Within SevenNet-0 (machine-learned potential), ZrW₂MoN₄ [P2/m] is found to have a shear modulus (VRH average) of 116.9 GPa, a Young's modulus (Voigt–Reuss–Hill average) of 315.9 GPa, a νH of 0.352, a polycrystalline longitudinal sound velocity of 6.535 km/s, a transverse elastic wave velocity in the polycrystal of 3.126 km/s and a θD from the mean sound velocity of 476.4 K.
Ag₅CuIn₂ [Pmm2] was studied in MACE-MPA-0 (machine-learned potential), where its shear modulus (VRH average) equals 21.95 GPa, its Young's modulus (Voigt–Reuss–Hill average) equals 60.10 GPa, its νH equals 0.369, its polycrystalline longitudinal sound velocity equals 3.338 km/s, its transverse elastic wave velocity in the polycrystal equals 1.521 km/s and its θD from the mean sound velocity equals 194.0 K.
TiTaW [Imma] was studied in SevenNet-l3i5 (machine-learned potential), where its shear modulus (VRH average) equals 54.08 GPa and its Young's modulus (Voigt–Reuss–Hill average) equals 147.8 GPa.
YNiBi [F4̄3m] (constrained to the YPtBi lattice) was studied in PET-OMat-S (machine-learned potential), where its shear modulus (VRH average) equals 34.93 GPa, its Young's modulus (Voigt–Reuss–Hill average) equals 82.77 GPa, its elastic stiffness coefficient c11 equals 97.69 GPa, its elastic stiffness coefficient c12 equals 16.82 GPa, its elastic stiffness coefficient c44 equals 31.67 GPa and its νH equals 0.185.
Within rev-vdW-DF2, NbWMo2Se8 [Pmm2] is found to have a shear modulus (VRH average) of 30.44 GPa, a Young's modulus (Voigt–Reuss–Hill average) of 75.39 GPa and a νH of 0.238.
Within PET-MAD-S 1.6 (machine-learned potential), In₃Al₃As₂Sb₄ [P3m1] is found to have a shear modulus (VRH average) of 24.56 GPa, a Young's modulus (Voigt–Reuss–Hill average) of 63.36 GPa, an elastic stiffness coefficient c11 of 87.63 GPa, an elastic stiffness coefficient c12 of 33.64 GPa, an elastic stiffness coefficient c13 of 28.49 GPa and an elastic stiffness coefficient c33 of 96.04 GPa.
Within DFT-PBEsol, GaAlS₃ [R3̄] is found to have a shear modulus (VRH average) of 39.91 GPa, a Young's modulus (Voigt–Reuss–Hill average) of 105.5 GPa, an elastic stiffness coefficient c11 of 169.4 GPa, an elastic stiffness coefficient c12 of 77.19 GPa and an elastic stiffness coefficient c13 of 55.76 GPa.
Cd2HgS2Se [P3m1] was studied in PET-OMat-S (machine-learned potential), where its shear modulus (VRH average) equals 16.32 GPa, its Young's modulus (Voigt–Reuss–Hill average) equals 44.04 GPa, its elastic stiffness coefficient c11 equals 75.48 GPa, its elastic stiffness coefficient c12 equals 37.35 GPa, its elastic stiffness coefficient c13 equals 32.48 GPa and its elastic stiffness coefficient c33 equals 81.75 GPa.
Within PET-MAD-S 1.6 (machine-learned potential), TiSi (titanium monosilicide) [Cmmm] is found to have a shear modulus (VRH average) of 56.86 GPa, a Young's modulus (Voigt–Reuss–Hill average) of 149.3 GPa, a νH of 0.313, a polycrystalline longitudinal sound velocity of 6.931 km/s, a transverse elastic wave velocity in the polycrystal of 3.618 km/s and a θD from the mean sound velocity of 494.0 K. Experiment gives TiSi (Pnma) a Young's modulus of 214.84 GPa.
ordered In₀.₅Al₀.₅Bi [R3̄m] was studied in MACE-MPA-0 (machine-learned potential), where its shear modulus (VRH average) equals 11.55 GPa, its Young's modulus (Voigt–Reuss–Hill average) equals 31.77 GPa, its elastic stiffness coefficient c11 equals 59.31 GPa, its elastic stiffness coefficient c12 equals 28.37 GPa, its elastic stiffness coefficient c13 equals 39.69 GPa and its elastic stiffness coefficient c33 equals 46.11 GPa.
Within PET-OMat-S (machine-learned potential), HfTi2N3 [P-3m1] is found to have a shear modulus (VRH average) of 147.3 GPa, a Young's modulus (Voigt–Reuss–Hill average) of 370.1 GPa, an elastic stiffness coefficient c11 of 434.5 GPa, an elastic stiffness coefficient c12 of 141.5 GPa, an elastic stiffness coefficient c13 of 174.6 GPa and an elastic stiffness coefficient c33 of 423.7 GPa.
Within PET-OMAD-S (machine-learned potential), TaNbC2 [P-6m2] is found to have a shear modulus (VRH average) of 160.1 GPa, a Young's modulus (Voigt–Reuss–Hill average) of 407.9 GPa, an elastic stiffness coefficient c11 of 546.5 GPa, an elastic stiffness coefficient c12 of 183.6 GPa, an elastic stiffness coefficient c13 of 162.6 GPa and an elastic stiffness coefficient c33 of 594.1 GPa.
pyrite-type germanium dioxide was studied in rigid-ion Morse (force field), where its shear modulus (VRH average) equals 121.7 GPa, its Young's modulus (Voigt–Reuss–Hill average) equals 321.3 GPa, its elastic stiffness coefficient c11 equals 461.6 GPa, its elastic stiffness coefficient c12 equals 214.2 GPa, its elastic stiffness coefficient c44 equals 120.5 GPa and its νH equals 0.320. When GeO2 (amorphous, vitreous) is measured, the shear modulus is 18.1 GPa (298 K), the Young's modulus is 43.3 GPa (298 K) and the Poisson's ratio is 0.197 (298 K).
Pt (platinum) was studied in MEAM (force field), where its shear modulus (VRH average) equals 66.23 GPa, its Young's modulus (Voigt–Reuss–Hill average) equals 184.6 GPa, its elastic stiffness coefficient c11 equals 358.6 GPa, its elastic stiffness coefficient c12 equals 254.6 GPa, its elastic stiffness coefficient c44 equals 77.83 GPa and its νH equals 0.394. In the lab, it shows a shear modulus of 61 GPa (fcc), a Young's modulus of 172 GPa (in tension), a C11 of 346.7 GPa (fcc, 298 K), a C12 of 251 GPa (fcc), a C44 of 77 GPa (extrapolated to 0 K) and a Poisson's ratio of 0.39 (298 K).
Within SevenNet-0 (machine-learned potential), Sr₂AuGaO₄ [P4/mmm] is found to have a shear modulus (VRH average) of 46.43 GPa, a Young's modulus (Voigt–Reuss–Hill average) of 120.7 GPa, an elastic stiffness coefficient c11 of 215.0 GPa, an elastic stiffness coefficient c12 of 143.6 GPa, an elastic stiffness coefficient c13 of 42.57 GPa and an elastic stiffness coefficient c33 of 114.3 GPa.
Within DFT (LDA), BP [P-6m2] is found to have a shear modulus (VRH average) of 47.86 GPa, a Young's modulus (Voigt–Reuss–Hill average) of 118.0 GPa, an E − E(P63/mmc) of 2.41 meV per atom and a νH of 0.233. As measured, BP (F-43m) has a shear modulus of 136 GPa, a Young's modulus of 362 GPa (polycrystal, nanoindentation) and a Poisson's ratio of 0.19.
Within DFT (LDA), hexagonal diamond silicon [P6₃/mmc] is found to have a shear modulus (VRH average) of 64.72 GPa, a Young's modulus (Voigt–Reuss–Hill average) of 158.8 GPa, an elastic stiffness coefficient c11 of 194.8 GPa, an elastic stiffness coefficient c12 of 54.44 GPa and an elastic stiffness coefficient c13 of 37.60 GPa. Experiment gives Si (Fd-3m) a shear modulus of 66.2 GPa. Experiment gives Si (phase not stated) a Young's modulus of 160 GPa (membrane material).
LiMgAuSn [F4̄3m] was studied in MACE-MPA-0 (machine-learned potential), where its shear modulus (VRH average) equals 12.87 GPa, its Young's modulus (Voigt–Reuss–Hill average) equals 36.08 GPa, its elastic stiffness coefficient c11 equals 63.20 GPa, its elastic stiffness coefficient c12 equals 60.35 GPa, its elastic stiffness coefficient c44 equals 36.35 GPa and its νH equals 0.402.
lutetium hafnate pyrochlore was studied in MACE-MPA-0 (machine-learned potential), where its shear modulus (VRH average) equals 104.7 GPa, its Young's modulus (Voigt–Reuss–Hill average) equals 266.0 GPa, its elastic stiffness coefficient c11 equals 359.1 GPa, its elastic stiffness coefficient c12 equals 110.5 GPa, its elastic stiffness coefficient c44 equals 93.28 GPa and its νH equals 0.271.
Within CHGNet 0.3.0 (machine-learned potential), La2O3 [P-3m1] (on the lattice of Gd2O3) is found to have a shear modulus (VRH average) of 45.72 GPa, a Young's modulus (Voigt–Reuss–Hill average) of 127.2 GPa, an elastic stiffness coefficient c11 of 307.6 GPa, an elastic stiffness coefficient c12 of 227.5 GPa, an elastic stiffness coefficient c13 of 168.1 GPa and an elastic stiffness coefficient c33 of 174.3 GPa.
Within PET-OMat-S (machine-learned potential), NiAg₃ [P4/mmm] is found to have a shear modulus (VRH average) of 27.06 GPa, a Young's modulus (Voigt–Reuss–Hill average) of 74.76 GPa, a νH of 0.382, a polycrystalline longitudinal sound velocity of 3.763 km/s, a transverse elastic wave velocity in the polycrystal of 1.647 km/s and a θD from the mean sound velocity of 220.1 K.
Al4SbAs3 [P-43m] was studied in PET-OMat-S (machine-learned potential), where its shear modulus (VRH average) equals 35.72 GPa, its Young's modulus (Voigt–Reuss–Hill average) equals 89.86 GPa, its elastic stiffness coefficient c11 equals 94.57 GPa, its elastic stiffness coefficient c12 equals 45.53 GPa, its elastic stiffness coefficient c44 equals 45.96 GPa and its νH equals 0.258.
Within PET-OMat-S (machine-learned potential), MnFe₃ [P2/m] is found to have a shear modulus (VRH average) of 80.61 GPa, a Young's modulus (Voigt–Reuss–Hill average) of 209.1 GPa, a νH of 0.297, a polycrystalline longitudinal sound velocity of 5.815 km/s, a transverse elastic wave velocity in the polycrystal of 3.125 km/s and a θD from the mean sound velocity of 464.5 K.
Within MACE-MPA-0 (machine-learned potential), Bi2ScAlO6 [P4/mmm] is found to have a shear modulus (VRH average) of 86.75 GPa, a Young's modulus (Voigt–Reuss–Hill average) of 220.7 GPa, an elastic stiffness coefficient c11 of 283.2 GPa, an elastic stiffness coefficient c12 of 100.2 GPa, an elastic stiffness coefficient c13 of 100.8 GPa and an elastic stiffness coefficient c33 of 281.9 GPa.